Pb2GdAl3O8 (Pn-3m): theory against experiment

Volume
- calculated, r2SCAN: 15.23 Å³/atom
- experiment: 15.04 Å³/atom (diffraction)